Calculated properties

Task: estimate the LCBOP (force field) result for C (Fd-3m) ((110) plane strained biaxially by +1.5%).
Answer: mean atomic volume 5.8 Å3/atom
Experiment gives unstrained C (Fd-3m) a volume of 5.67 Å³/atom (diffraction).

Task: estimate the PBEsol result for Si<sub>3</sub>Ge (Fm-3m) (remark: doubtful: the k-mesh, or the interpolation on it, may be too coarse).
Answer: density of electronic states g(E) within roughly 0.2 eV on either side of the Fermi level 0.452 states/eV per atom and Fermi velocity averaged over the Fermi surface 14.46 10⁵ m/s